First-principles data

At the PBEsol level, ordered In₀.₇₅Ga₀.₂₅N in Pm (+2% biaxial strain in the (010) plane) shows an energy relative to the unstrained cell of 8.753 meV/atom and a mean in-plane stress, positive in tension of 5.047 GPa.
At the PBE level, GaAs (+1% uniaxial strain along [110]) shows an energy relative to the unstrained cell of 0.719 meV/atom and a uniaxial stress, positive in tension of 0.986 GPa.
At the PBEsol level, cubic Cs₂AgInCl₆ (+3% biaxial strain in the (001) plane) shows a density of 4.019 g/cm³, a mean distance to the nearest neighbour of 2.759 Å, a shortest distance from Cs to its first shell of neighbours of 3.685 Å, a longest distance from Cs to its first shell of neighbours of 3.781 Å and a strain normal to the (001) plane of -2.443 %.
At the MACE-MPA-0+D3(BJ) (machine-learned potential) level, Y3Sc4N7 in R-3m (R-3m order with 43% unlike pairs) shows a volume of 12.6 Å³/atom.
At the non-SCC DFTB (tight binding) level, α-quartz SiO₂ in P3₂21 (remark: without LO-TO splitting) shows a highest zone-center phonon frequency of 1178 cm-1. Measurements on SiO2 (P3221) find a highest zone-centre phonon of 1157 cm⁻¹ (1.5 K, infrared reflectivity fit).
According to optB88-vdW, GeHf3O8 in P2/m has a hole mass (harmonic mean over directions) of 1.842 m_e.
According to PBE, RuCu₃Al₈ in C222 has a calculated band gap of 0.00 eV.
At the LDA (VWN) level, a two-dimensional crystal of ordered Sn₀.₅Ge₀.₅Te₂ shows a calculated band gap of 0.00 eV.
According to PBE, half-Heusler MnPtSn in F-43m has a density of states within about 0.2 eV of the Fermi level of 0.653 states/eV per atom, a mean Fermi velocity of 5.177 10⁵ m/s, a spin polarisation near the Fermi level of -25.55 %, a largest spin moment on one atom of 3.791 μB, a Drude plasma energy (mean over directions) of 5.560 eV and a resistivity times mean free path, ρλ (mean over directions) of 10.76 10⁻¹⁶ Ω m². In the lab, it shows an ordered moment of 3.52 μB (cubic half-Heusler, for Mn, 2 K, powder neutron diffraction).
According to PBEsol, Ba₃Ru₂O₇ in I4/mmm (+2% uniaxial strain along [001], other dimensions held) has a mean distance to the nearest neighbour of 2.192 Å, a shortest distance from O to its first shell of neighbours of 1.975 Å and a longest distance from O to its first shell of neighbours of 2.079 Å.
According to MACE-MPA-0 (machine-learned potential), BiNbO4 in Cmmm has a lowest optical phonon at the zone centre (negative if imaginary) of -175.0 cm⁻¹.
According to PET-MAD-S 1.6+D3(BJ) (machine-learned potential), ordered Mo₀.₅W₀.₅S₂ in P-6m2 (+2% biaxial strain in the (0001) plane, other dimensions held) (remark: without LO-TO splitting) has a highest zone-center phonon frequency of 429 cm-1.
At the PBEsol level, Ti₂VMn₂Zn₃ in Amm2 (+3% biaxial strain in the (001) plane) (remark: doubtful) shows a lattice constant a of 3.054 Å, a lattice constant b of 6.017 Å, a lattice constant c of 12.01 Å, a density of 6.811 g/cm³, a mean distance to the nearest neighbour of 2.551 Å and a shortest distance from Ti to its first shell of neighbours of 2.657 Å.
According to PBEsol, ordered CuIn₀.₅Al₀.₅S₂ in I-4 (on the lattice of Cu2InAlSe4) has a mean distance to the nearest neighbour of 2.409 Å and a mean distance from the S site to its 4 nearest neighbours of 2.450 Å.
At the HSE06@PBE level, HfSSe in P3m1 (+4.5% shear strain between [0001] and [1-100]) shows a calculated smallest direct gap of 2.500 eV.
According to BLYP, ordered Zr₀.₅Ti₀.₅GeSi in C2 has a density of states within about 0.2 eV of the Fermi level of 0.367 states/eV per atom.